At the HSE06 level, GeMgO6Ti2 [No. 146] shows a theoretical widest DOS gap near the Fermi level E_F of 2.754 eV and a theoretical energy of the lowest unoccupied state relative to the highest occupied state of 2.754 eV.
At the HSEsol level, Li2S [No. 71] (biaxially strained by +3.6% in the (110) plane) shows a theoretical widest DOS gap near the Fermi level E_F of 4.118 eV and a theoretical energy of the lowest unoccupied state relative to the highest occupied state of 4.118 eV.
At the PBEsol level, a vanadium atom occupying a tungsten lattice site in ordered W0.5Mo0.5O3 [No. 103] (1 of 4 replaced) shows a theoretical widest DOS gap near the Fermi level E_F of 0.266 eV and a theoretical energy of the lowest unoccupied state relative to the highest occupied state of 0.000 eV.
At the GFN1-xTB (tight binding) level, a germanium atom occupying a silicon lattice site (6-fold site) in γ-N4Si3 [No. 227] (1 of 12 replaced) shows a theoretical widest DOS gap near the Fermi level E_F of 2.671 eV and a theoretical energy of the lowest unoccupied state relative to the highest occupied state of 2.671 eV. Experimentally, undoped N4Si3 (c (cubic), Fd-3m) has a band gap of 4.8 eV.
At the r2SCAN level, Mg2N4SiSn [No. 82] shows a theoretical widest DOS gap near the Fermi level E_F of 2.772 eV and a theoretical energy of the lowest unoccupied state relative to the highest occupied state of 2.772 eV.
At the PBEsol+D3 level, Ga4TeSe2S [P3m1] shows a theoretical widest DOS gap near the Fermi level E_F of 0.500 eV and a theoretical energy of the lowest unoccupied state relative to the highest occupied state of 0.500 eV.
According to r²SCAN0, a neutral Lu vacancy (site 1 of 2) in Lu2TaNbO8 [P2] (24-atom cell) has a theoretical widest DOS gap near the Fermi level E_F of 2.390 eV, a theoretical energy of the lowest unoccupied state relative to the highest occupied state of 2.143 eV, a total magnetic moment per cell of 3 μ_B and a largest local magnetic moment (spin contribution) of 0.565 μ_B.
According to r2SCAN, PtRb2S2 [No. 71] has a theoretical widest DOS gap near the Fermi level E_F of 1.449 eV and a theoretical energy of the lowest unoccupied state relative to the highest occupied state of 1.449 eV.
At the LDA (VWN) level, an ultrathin sheet of InTe shows a theoretical widest DOS gap near the Fermi level E_F of 1.208 eV and a theoretical energy of the lowest unoccupied state relative to the highest occupied state of 1.208 eV.
At the PBEsol level, a neutral silicon-on-germanium antisite defect in GeO6Si2 [No. 5] (supercell of 36 atoms) shows a theoretical widest DOS gap near the Fermi level E_F of 4.830 eV and a theoretical energy of the lowest unoccupied state relative to the highest occupied state of 4.830 eV.
According to PBE0, a neutral hydrogen interstitial in AlO3Sc [No. 161] (supercell of 70 atoms) has a theoretical widest DOS gap near the Fermi level E_F of 6.278 eV, a theoretical energy of the lowest unoccupied state relative to the highest occupied state of 1.042 eV, a total magnetic moment per cell of 1 μ_B and a largest local magnetic moment (spin contribution) of 0.239 μ_B.
According to HSE06, Mo3Se2Te6W [No. 6] has a theoretical widest DOS gap near the Fermi level E_F of 1.194 eV and a theoretical energy of the lowest unoccupied state relative to the highest occupied state of 1.194 eV.
At the PBEsol level, a neutral tellurium-site vacancy (next to 2 Bi and 1 Sb) in a sheet of BiSbTe3 (supercell of 20 atoms) shows a theoretical widest DOS gap near the Fermi level E_F of 0.369 eV and a theoretical energy of the lowest unoccupied state relative to the highest occupied state of 0.369 eV.
According to PBE0, LaLuO6Y2 [No. 6] has a theoretical widest DOS gap near the Fermi level E_F of 6.259 eV and a theoretical energy of the lowest unoccupied state relative to the highest occupied state of 6.259 eV.
According to PW91, a neutral F vacancy in FeOF [Pmn21] (24-atom cell) has a theoretical widest DOS gap near the Fermi level E_F of 0.345 eV and a theoretical energy of the lowest unoccupied state relative to the highest occupied state of 0.000 eV.
According to RPBE, Si substituting for In in chalcopyrite CuInS2 [I-42d] (25% Si) has a theoretical widest DOS gap near the Fermi level E_F of 0.304 eV and a theoretical energy of the lowest unoccupied state relative to the highest occupied state of 0.000 eV. Experiment gives undoped CuInS2 (chalcopyrite, I-42d) a band gap of 1.53 eV.
According to B3LYP, a neutral hafnium-site vacancy (site 1 of 2) in CHf [No. 186] (supercell of 32 atoms) (remark: doubtful: the moment doesn't fit the electron count, so bands are partly filled on this k-mesh) has a theoretical widest DOS gap near the Fermi level E_F of 0.335 eV, a theoretical energy of the lowest unoccupied state relative to the highest occupied state of 0.000 eV, a total magnetic moment per cell of 1.5 μ_B and a largest local magnetic moment (spin contribution) of 0.244 μ_B.
According to HSE06, the neutral selenium self-interstitial in GeSeSn2Te2 [No. 156] (supercell of 24 atoms) has a theoretical widest DOS gap near the Fermi level E_F of 0.381 eV and a theoretical energy of the lowest unoccupied state relative to the highest occupied state of 0.381 eV.
According to PBE, AlGaIn2O6 [No. 146] has a theoretical widest DOS gap near the Fermi level E_F of 2.022 eV and a theoretical energy of the lowest unoccupied state relative to the highest occupied state of 2.022 eV.
According to PBE+D4, a neutral nitrogen-site vacancy (next to 1 Al) in AlGaIn2N4 [No. 6] (supercell of 32 atoms) has a theoretical widest DOS gap near the Fermi level E_F of 1.485 eV and a theoretical energy of the lowest unoccupied state relative to the highest occupied state of 0.000 eV.
According to PBE0@PBE, MoSSe [No. 187] has a theoretical widest DOS gap near the Fermi level E_F of 1.817 eV and a theoretical energy of the lowest unoccupied state relative to the highest occupied state of 1.817 eV. Experiment gives MoSSe (P3m1) an optical gap of 1.68 eV (film, 1 layer, photoluminescence).
At the r2SCAN level, a neutral scandium-on-indium antisite defect in ordered Sc0.6In0.4N [No. 71] (supercell of 30 atoms) shows a theoretical widest DOS gap near the Fermi level E_F of 1.534 eV and a theoretical energy of the lowest unoccupied state relative to the highest occupied state of 1.534 eV.
At the B3LYP level, a neutral In vacancy (site 1 of 2) in ZnIn2Se4 [I-4] (35-atom cell) (remark: doubtful) shows a theoretical widest DOS gap near the Fermi level E_F of 1.472 eV. Experiment gives undoped ZnIn2Se4 (defect chalcopyrite, I-4) a band gap of 1.82 eV (photoelectric).
At the HSEsol level, As substituting for S (site 1 of 4) in HfSnS4 [P3m1] (1 in 16) shows a theoretical widest DOS gap near the Fermi level E_F of 0.923 eV and a theoretical energy of the lowest unoccupied state relative to the highest occupied state of 0.000 eV.
According to PBE+D3(BJ), a mercury atom occupying a zinc lattice site (site 1 of 2) in Cd2S3SeZn2 [No. 156] (1 of 8 replaced) has a theoretical widest DOS gap near the Fermi level E_F of 0.723 eV and a theoretical energy of the lowest unoccupied state relative to the highest occupied state of 0.723 eV.
According to LDA, rutile O2Sn has a theoretical widest DOS gap near the Fermi level E_F of 0.596 eV and a theoretical energy of the lowest unoccupied state relative to the highest occupied state of 0.596 eV. Experimentally, O2Sn (P42/mnm) has a band gap of 3.5 eV (approximate).
At the HSE06@PBE level, ordered Ge0.4Si0.6 [No. 160] shows a theoretical widest DOS gap near the Fermi level E_F of 1.125 eV and a theoretical energy of the lowest unoccupied state relative to the highest occupied state of 1.125 eV.
At the PBEsol level, C substituting for N (next to 3 Al and 1 In) in Sc2InAl3N6 [P31m] (1 in 18) shows a theoretical widest DOS gap near the Fermi level E_F of 2.084 eV and a theoretical energy of the lowest unoccupied state relative to the highest occupied state of 0.078 eV.
According to HSE06@PBE, a neutral oxygen-site vacancy (site 3 of 3) in O5Ta2 [No. 65] (supercell of 28 atoms) has a theoretical widest DOS gap near the Fermi level E_F of 2.005 eV and a theoretical energy of the lowest unoccupied state relative to the highest occupied state of 1.949 eV. Experimentally, undoped O5Ta2 (phase not stated) has a band gap of 4.0 eV.
At the PBEsol level, a neutral zinc-site vacancy (site 4 of 4) in MgS4SeZn4 [No. 8] (supercell of 30 atoms) (remark: doubtful: the moment doesn't fit the electron count, so bands are partly filled on this k-mesh) shows a theoretical widest DOS gap near the Fermi level E_F of 1.720 eV and a theoretical energy of the lowest unoccupied state relative to the highest occupied state of 0.000 eV.
According to LAK, a tellurium atom occupying an antimony lattice site in GaSb (1 of 16 replaced) has a theoretical widest DOS gap near the Fermi level E_F of 0.583 eV and a theoretical energy of the lowest unoccupied state relative to the highest occupied state of 0.000 eV. In the lab, undoped GaSb (zinc blende, F-43m) shows a band gap of 0.81 eV (0 K, temperature-dependent photoluminescence).
At the PBE level, TeZn [No. 180] shows a theoretical widest DOS gap near the Fermi level E_F of 0.650 eV and a theoretical energy of the lowest unoccupied state relative to the highest occupied state of 0.650 eV. Measurements on TeZn (zincblende, F-43m) find a band gap of 2.3 eV.